According to r²SCAN, MnZr3N4 in Pm-3m, no. 221 has a volume of 12 Å³/atom.
According to HSE, KZnAs in P-6m2, no. 187 has a volume of 27 Å³/atom. Experimentally, KZnAs (P63/mmc) has a volume of 26.43 Å³/atom (diffraction).
At the GGA-PBE level, Zr4TiBi3 in Cmcm, no. 63 shows a net magnetic moment of 0.0 μB/atom.
According to r2SCAN+rVV10, Tl2Cu3O2(SO4)2 in P-1, no. 2 has a volume of 15 Å³/atom.